DFT results

CuInSSe (space group Cc) | r2SCAN meta-GGA | E_form: -0.6 eV/atom
ScInS2 (space group P63/mmc) | LC-ωPBE | calculated Eg^dir: 6.183 eV
TiAl4 (space group R-3m) | HSE06 hybrid DFT | calculated energy band gap: 0.0 eV
IrSbTe (space group P213) | PET-OMAD-S (machine-learned potential) | average volume per atom: 22 Å^3/atom
Y2NBi (space group P4/nmm), -2% biaxial strain in the (110) plane | PET-OMAD-S (machine-learned potential) | lowest ω_opt(Γ) (< 0 if imaginary): 50.76 cm^-1
SrCuO6I (space group P312), uniaxial strain ε = +1.5% along [1-100] | HISS | average volume per atom: 13 Å^3/atom
Pb3MgPtTe5 (space group R3m) | DFT (PBEsol) (remark: without LO-TO splitting) | ω_max(Γ): 209 cm^-1
Y2AgSn (space group P4/mmm) | HSE06 hybrid DFT | elastic stiffness coefficient c13: 55.30 GPa | elastic stiffness coefficient c33: 91.90 GPa | elastic stiffness coefficient c44: 41.53 GPa | Poisson's ratio (Voigt–Reuss–Hill average): 0.299 | longitudinal wave velocity of the polycrystalline aggregate: 4.042 km/s | polycrystalline shear wave velocity: 2.166 km/s
Ag3CuIn2 (space group Pm), [001]–[010] shear strain: +2.25% | PET-OMat-S (machine-learned potential) | lowest ω_opt(Γ) (< 0 if imaginary): 43.84 cm^-1
Ba2Pt3Ga (space group Pmm2) | PET-OMat-S (machine-learned potential) | E_form: -0.7 eV/atom
Co4PdPt3 (space group I4/mmm) | MACE-MPA-0 (machine-learned potential) | θD^el: 378.4 K
Cd2HgMnS4 (space group R3m) | r2SCAN meta-GGA (remark: not the ground state) | max. atomic spin moment ms: 4.435 μ_B
Sr2Ru2NiIrAs4 (space group C222), -3.6% isotropic strain within the (010) plane | vdW-DF3-opt2 | N(E) within ~0.2 eV of EF: 0.493 states/eV per atom | strain energy per atom: 23.30 meV per atom | mean biaxial stress (tension positive): -5.584 GPa
ilmenite-type ZnSiO3 | r2SCAN meta-GGA | static k value: 12
Cu2GaBTe4 (space group I-4), uniaxial ε_[100] = +1%, ε⊥ = 0 | SevenNet-l3i5+D3(BJ) (machine-learned potential) | strain energy per atom: 0.544 meV per atom | applied uniaxial stress (σ > 0 for tension): 0.735 GPa
FeGe (space group Pm-3m) | PBEsol+DMFT | calculated energy band gap: 0.0 eV; vs experimental value: FeGe (hexagonal kagome (CoSn type), P6/mmm): band gap 0 eV (metallic, no gap)